First-principles data

According to r2SCAN meta-GGA, spinel Fe2GaO4 has a density ρ of 5.55 g cm⁻³, a signed distance to the hull of all other phases (positive above) of 27 meV per atom, a cohesion energy of 5.10 eV/atom and an electronic density of states at the Fermi level N(EF) of 0.54 per eV per atom.
At the HSE06 hybrid DFT level, Ba3WO6 (barium tungsten oxide) [R-3, no. 148] shows a computed min. direct gap of 4.48 eV and a density ρ of 6.80 g cm⁻³.
At the r2SCAN+D4 level, P4S14 [P1, no. 1] shows a heat of formation of -0.05 eV/atom.
At the r2SCAN meta-GGA level, intermetallic Gd2Pd5Ag [P4/mmm, no. 123] shows a modulus of rigidity of 59 GPa and an E-modulus of 153 GPa.
At the DFT (PBE) level, Dy2YO4I [Cmcm, no. 63] (remark: 4f moments left out) shows a magnetic moment of 0.00 μB per atom.
According to r2SCAN meta-GGA, LiCdF3 (lithium cadmium fluoride) [Pnma, no. 62] has a heat of formation of -2.69 eV/atom.
According to DFT (PBEsol), EuOI [P4/nmm, no. 129] has a f → unoccupied band transition energy within Hubbard-I of 8.2 eV.
According to r2SCAN+U, MnFeAsO6 [P-421m, no. 113] has an energy gain of the FM state over the most stable alternative spin configuration of -45 meV per magnetic atom.
At the DFT (PBEsol) level, calcite-type AlBO3 shows a density ρ of 3.59 g cm⁻³.
At the r2SCAN+rVV10 level, Ca4SbAsO [Pnma, no. 62] shows a magnetic moment of 0.00 μB per atom.
At the HSE06+D3 level, LuTaO4 (lutetium tantalum oxide) [I41/a, no. 88] shows a cell volume per atom of 11.6 A^3/atom. Experiment gives LuTaO4 (P2/c) a volume of 11.92 Å³/atom (diffraction).
At the r2SCAN meta-GGA level, Mg2NiH4 (magnesium nickel hydride) [P-42m, no. 111] shows a magnetic moment of 0.00 μB per atom.
According to HSE06 hybrid DFT, AgGaP2Se6 [P-31c, no. 163] has a computed band gap Eg of 1.36 eV. Experimentally, AgGaP2Se6 (β, trigonal) has a band gap of 1.91 eV.
According to PBEsol+DMFT on the frontier bands at 600 K with U = 4.1 eV and J = 0.8 eV, paramagnetic, NaLaCoWO6 [P21, no. 4] (u: 4.1, j: 0.8, kelvin: 600) has a computed electronic gap of the paramagnetic phase from dynamical mean-field theory applied to the frontier bands of 1.4 eV, a screened local moment along a single axis in paramagnetic frontier-band DMFT of 3 μB and an instantaneous local magnetic moment along one axis from DMFT on the frontier bands of 3 μB.
At the r2SCAN+U level, NaFeZr2F11 (sodium iron zirconium fluoride) [C2/m, no. 12] (remark: the magnetic order is undecided) shows a max. atomic moment of 3.48 μB, a volume magnetization μ0M of 0.00 T and an energy gain of the FM state over the most stable alternative spin configuration of 0.0 meV per magnetic atom.
According to r2SCAN meta-GGA, Ag3Cl2F4 [C2/m, no. 12] has a density ρ of 4.76 g cm⁻³, a signed distance to the hull of all other phases (positive above) of 49 meV per atom and a cohesion energy of 2.65 eV/atom.